Calculated properties

According to HSE06 hybrid DFT, Ca₄IrO₆ (R3̄c) has a theoretical largest energy gap near the Fermi level of 2.706 eV, a theoretical energy gap between occupied and unoccupied states of 0.987 eV and a maximum atom-resolved spin moment of 0.687 μB. Measurements on it find an ordered moment of 0.42 μB (for Ir, taking the moments' arrangement from a calculation, at 4 K, by neutron diffraction, on a powder).
At the HSE06 hybrid DFT level, a neutral Mg-on-Sn antisite (Mg(Sn)) in MgAu₂Sn (P4/mmm) (32-atom cell, from the pure elements) (remark: doubtful: it includes the strain energy of another functional's geometry) shows an E_form of -0.95 eV.